Calculated properties

wurtzite BP (space group P63mc) by GGA-PBE => orientationally averaged effective hole mass (harmonic average) 0.361 m₀, Voigt–Reuss–Hill shear modulus 162.3 GPa, Young's modulus (Voigt–Reuss–Hill average) 365.2 GPa, elastic constant C11 401.8 GPa, elastic constant C12 57.36 GPa; vs expt.: BP (F-43m): shear modulus = 136 GPa, Young's modulus = 362 GPa (polycrystal, nanoindentation)
ordered Ge0.2Si0.8 (space group R3m), +3% uniaxial strain along [11-20], other dimensions held by GGA-PBE => orientationally averaged effective hole mass (harmonic average) 0.200 m₀
SiO2 (space group C2/c), +1.6% uniaxial strain along [001] by PW91 (remark: doubtful) => orientationally averaged effective hole mass (harmonic average) 2.198 m₀
defect chalcopyrite CdGa2Se4 (space group I-4) by PBE+D3(BJ) => orientationally averaged effective hole mass (harmonic average) 0.289 m₀
aluminum nitride (AlN) (space group F-43m) by GGA-PBEsol (remark: doubtful) => orientationally averaged effective hole mass (harmonic average) 0.655 m₀
AlIn6P5As2 (space group R3m) by LAK => orientationally averaged effective hole mass (harmonic average) 0.258 m₀
CsAlSiO4 (space group P1) by LDA (remark: doubtful) => orientationally averaged effective hole mass (harmonic average) 6.364 m₀
ordered Si0.5Ge0.5 (space group P21/m) by GGA-PBEsol => orientationally averaged effective hole mass (harmonic average) 0.144 m₀
ordered Si0.625Ge0.375 (space group P-43m), -2.4% biaxial strain in the (111) plane by revPBE => orientationally averaged effective hole mass (harmonic average) 0.187 m₀
lead strontium tin oxide (PbSrSn2O6) (space group Fm-3m) by GGA-PBE (remark: doubtful) => orientationally averaged effective hole mass (harmonic average) 1.213 m₀
ordered W0.5Mo0.5Se0.75Te1.25 (space group P3m1), +2% uniaxial strain along [0001], other dimensions held by rev-vdW-DF2 => orientationally averaged effective hole mass (harmonic average) 0.766 m₀, E_strain 1.083 meV atom⁻¹, σ (uniaxial, tension positive) 0.797 GPa
strontium hafnium tin oxide (Sr2HfSnO6) (space group P4/m) by GGA-PBEsol => orientationally averaged effective hole mass (harmonic average) 1.134 m₀